1. InBr3 (indium(III) bromide) (space group C2/m): HSE06+D3 computed band-gap energy 3.8 eV
2. CoCO3 (cobalt(II) carbonate) (space group R-3c): GGA-PBEsol elastic stiffness constant C33 156 GPa, elastic stiffness constant C44 53.2 GPa, elastic stiffness constant C66 65.6 GPa
3. vacancy-ordered double perovskite cesium hexaiodotellurate, geometry: r2SCAN-rVV10: G0W0@r2SCAN computed band-gap energy 2.3 eV; vs observed: optical gap = 1.52 eV (optical)
4. Fe2P (space group P-62m): rVV10 polycrystalline shear modulus G 87.5 GPa, isotropic Young's modulus 230 GPa, isotropic Poisson ratio ν 0.313, elastic stiffness constant C11 312 GPa, elastic stiffness constant C12 128 GPa, elastic stiffness constant C13 167 GPa
5. tetragonal Mn2Sb (space group P4/nmm): HSE atomic volume 20 Å³/atom; vs observed: volume = 18.17 Å³/atom (diffraction)
6. Bi6Cu3S10I (space group Pnma): HSEsol formation energy per atom -0.4 eV/atom
7. BaCuB2O5 (space group C2): PBE+D3 (remark: in its own antiferromagnetic order) net magnetization 0.0 μ_B/atom
8. Lu (space group P63/mmc): PBE+D3 spin moment of lutetium 0.00 μB
9. YFe3 (space group R-3m): HSEsol a-axis lattice constant 5.248 Å, c-axis length 24.397 Å; vs observed: a = 5.133, c = 24.6 Å (PuNi3 type)
10. CoSb3 (cobalt triantimonide) (space group Im-3): revPBE atomic volume 24 Å³/atom; vs observed: volume = 23.05 Å³/atom (diffraction)
11. Zn3As2 (zinc arsenide) (space group P4_2/nmc): RPBE atomic volume 22 Å³/atom; vs observed: volume = 20.33 Å³/atom (diffraction)
12. BiPS4 (bismuth thiophosphate) (space group Ibca): MS2 computed min. direct gap 1.81 eV
13. ottemannite tin sesquisulfide (space group Pnma): HSE atomic volume 25 Å³/atom; vs observed: volume = 23.34 Å³/atom (diffraction)
14. AgBiP2S6 (space group P-1): GGA-PBEsol atomic volume 22 Å³/atom; vs observed: volume = 21.67 Å³/atom (293 K, diffraction)
15. rock-salt LiCl (space group Fm-3m): rev-vdW-DF2 longitudinal sound speed 5.57 km/s, transverse sound velocity 3.33 km/s, Θ_D 430 K; vs observed: longitudinal speed of sound = 5.273 km/s (rock salt, 295 K, Hill average of single-crystal constants, ultrasonic pulse), transverse speed of sound = 3.058 km/s (NaCl structure, polycrystal, derived from elastic constants and density, VRH average), Debye temperature = 422 K (calorimetric, limit T to 0 K)
16. PbVO3Cl (space group Pnma), geometry: r2SCAN-rVV10: HSE06 with spin-orbit coupling computed band-gap energy 3.1 eV; vs observed: band gap = 2.25 eV (powder, diffuse reflectance)
17. aragonite calcium carbonate (space group Pnma): revPBE+D3 computed min. direct gap 4.32 eV
18. zinc-blende magnesium sulphide, structure relaxed at the r²SCAN level: HSE computed band-gap energy 4.5 eV
19. Sr (strontium) (space group Fm-3m): GGA-PBE atomic volume 55 Å³/atom; vs observed: volume = 56.32 Å³/atom (diffraction)
20. Ba3GeS5 (space group Pnma), on the r2SCAN+rVV10 structure: HSE computed min. direct gap 3.27 eV; vs observed: band gap = 3.0 eV (orthorhombic, single crystal)
21. 2H-tin(IV) sulfide: HSEsol, Reuss's bound, as under hydrostatic pressure bulk modulus B_0 9 GPa; vs observed: bulk modulus = 27.9 GPa
22. BaZnF4 (space group Cmc21): optB86b-vdW a-axis lattice constant 4.239 Å, b-axis length 14.503 Å, c-axis length 5.817 Å; vs observed: a = 4.194, b = 14.539, c = 5.84 Å (150 K, diffraction, on the paper's own axes)
23. Cu3N (space group Pm-3m): rVV10 computed band-gap energy 0.3 eV; vs observed: optical gap = 1.92 eV (anti-ReO3, UV-vis absorption)
24. rock-salt silver(I) bromide: MS2 atomic volume 24 Å³/atom; vs observed: volume = 24.04 Å³/atom (diffraction)
25. BiNbO4 (bismuth niobate) (space group Pnna): HSE06+D3 a-axis lattice constant 5.637 Å, b-axis length 11.589 Å, c-axis length 4.951 Å; vs observed: a = 5.683, b = 11.717, c = 4.985 Å (diffraction, on the paper's own axes)
26. CsLu7Se11 (space group Cmce): r²SCAN atomic volume 29 Å³/atom; vs observed: volume = 28.19 Å³/atom (293 K, diffraction)
27. BiSeI (bismuth selenoiodide) (space group Pnma): PBE0 atomic volume 36 Å³/atom; vs observed: volume = 32.34 Å³/atom (293 K, diffraction)
28. LaIr2 (space group Fd-3m): r²SCAN formation energy per atom -0.8 eV/atom
29. Cs2Ag2TiS4 (space group P4_2/mcm): MS2 formation energy per atom -1.1 eV/atom
30. double perovskite Ba2CoWO6: r2SCAN+U formation energy per atom -2.6 eV/atom
31. hexagonal lanthanum(III) bromide: GGA-PBEsol computed min. direct gap 3.16 eV; vs observed: band gap = 5.9 eV
32. RbTiO(PO4) (rubidium titanyl phosphate) (space group Pna2_1): BEEF-vdW polycrystalline shear modulus G 45.3 GPa, isotropic Young's modulus 113 GPa, isotropic Poisson ratio ν 0.249, elastic stiffness constant C11 137 GPa, elastic stiffness constant C12 39.1 GPa, elastic stiffness constant C13 42.8 GPa